First-principles data

We ran rev-vdW-DF2 on AlAsSiSe in P3m1 and found that its volume is 24.3 Å3/atom.
We ran r2SCAN on GaAuYMg in F-43m, No. 216 (-1% uniaxial deformation along [110]) and found that its energy difference ΔE with respect to the unstrained lattice is 0.603 meV per atom and its uniaxial stress (+ tensile, − compressive) is -0.892 GPa.
We ran r2SCAN on Ti3C2Ge in P63/mmc, No. 194 (-1.6% biaxial strain parallel to (0001)) and found that its volume is 12.0 Å3/atom.
We ran SevenNet-0 (machine-learned potential) on AgLaF4 in P4/mmm, No. 123 and found that its volume is 16.7 Å3/atom.
We ran PBEsol on PbNb5 in Cmmm, No. 65 and found that its lowest zone-centre optic mode frequency (negative when imaginary) is 81.28 cm^-1.
When In3Co2Mn in Cmmm, No. 65 is calculated with r2SCAN, the volume is 18.4 Å3/atom.
When Al6Cu2Pt3Ru in I4mm, No. 107 is calculated with LAK (remark: doubtful: it includes the strain energy of another functional's geometry), the mixing energy relative to Ru2CuAl3 and Pt2CuAl3 in the P4/mmm structure is -18.81 meV per atom.
We ran PBEsol on 2H-AlP (+0.8% biaxial strain parallel to (0001)) and found that its energy difference ΔE with respect to the unstrained lattice is 1.508 meV per atom and its avg. in-plane stress (+ = tension) is 1.478 GPa.
When B7NP6 in I-4m2 (-2.4% uniaxial strain along [001]) is calculated with PBEsol, the lowest zone-centre optic mode frequency (negative when imaginary) is 83.76 cm^-1.
We ran r2SCAN+rVV10 on NiPt3 in Pm-3m (on the lattice of TaPt3) (remark: doubtful) and found that its spin polarization near the Fermi level is -49.47 %.
We ran r2SCAN on SnCaBaSb2 in Cmc21, No. 36 and found that its hole effective mass m_h* harmonically averaged over directions is 0.283 m_e.
We ran r2SCAN on Zn2Cu4Y in I4/mmm, No. 139 ((001) biaxial strain, ε_∥ = +2.25%, ε_⊥ = 0) and found that its lowest zone-centre optic mode frequency (negative when imaginary) is 91.27 cm^-1.
When Cr2Co in Fd-3m (-1.5% biaxial strain in the (111) plane) is calculated with HSE06 (remark: without LO-TO splitting), the top zone-centre optical mode is 326 cm^-1.
We ran MS2 on Ti6Si2P in P-62m, No. 189 (remark: doubtful: it includes the strain energy of another functional's geometry) and found that its enthalpy of formation is -0.83 eV/atom.
We ran MS-B86bl on ZnPtCoZr in F-43m, No. 216 and found that its volume is 15.3 Å3/atom.
We ran r2SCAN on HgCaC4N4S4 in I-4, No. 82 and found that its enthalpy of formation is -0.18 eV/atom.
When wolframite-type TaScO4 is calculated with r2SCAN, the static dielectric constant κ is 22.2.
When NiCo5Pt2Ge4 in Fmm2, No. 42 is calculated with MACE-MPA-0 (machine-learned potential), the volume is 13.2 Å3/atom.
We ran r2SCAN on SrO in P63/mmc, No. 194 and found that its lowest zone-centre optic mode frequency (negative when imaginary) is 125.9 cm^-1 and its lattice thermal conductivity perpendicular to the c axis at 300 K is 17.97 W/(m K). Experimentally, SrO (Fm-3m) has a thermal conductivity of 10 W/(m K) (300 K).
We ran PBEsol on NbLuGe4 in Amm2, No. 38 (using the LuHfGe4 cell parameters) (remark: doubtful: it relaxed to a cell whose proportions differ from the given one's by over 8%; without LO-TO splitting) and found that its top zone-centre optical mode is 227 cm^-1.
We ran HSE12 on HfAuGa in F-43m and found that its theoretical bandgap is 0.93 eV.
We ran LDA on L10 ZnPt in P4/mmm and found that its enthalpy of formation is -0.58 eV/atom.
We ran r2SCAN on AuNi2ZnN in P4/mmm, No. 123 and found that its ρ_0λ along c is 10.75 10⁻¹⁶ Ω m².
When Bi2O2Se in I4/mmm, No. 139 is calculated with HSE06, the volume is 18.4 Å3/atom. In experiments on it, the volume is 18.49 Å³/atom (diffraction).
We ran r2SCAN on Ga2Ti4VTa in I4/mmm, No. 139 (+1% biaxial strain parallel to (001)) (remark: without LO-TO splitting) and found that its top zone-centre optical mode is 278 cm^-1.
We ran MS0 on La2MgNa in Pmm2, No. 25 and found that its enthalpy of formation is 0.10 eV/atom.
We ran HSE06 on SrLaPt2Ge6 in Amm2 and found that its volume is 20.3 Å3/atom.
We ran PBEsol on Al5P2Sb3 in I-4m2, No. 119 and found that its volume is 25.4 Å3/atom.
We ran PBEsol on ZnMg4O5 in I4/mmm, No. 139 and found that its theoretical minimum vertical band gap is 3.606 eV.
We ran r2SCAN on Cd2Pb2S3Te in Cm, No. 8 (remark: doubtful: this method may have relaxed the cell to another structure than the given one) and found that its theoretical minimum vertical band gap is 1.319 eV.
When CsRb2BiF6 in R3 (+1% biaxial strain in the (0001) plane, other dimensions held) is calculated with HSEsol, the theoretical bandgap is 6.17 eV.
We ran HSE06 on In3Au2Sb in P-4m2, No. 115 and found that its lowest zone-centre optic mode frequency (negative when imaginary) is 45.03 cm^-1.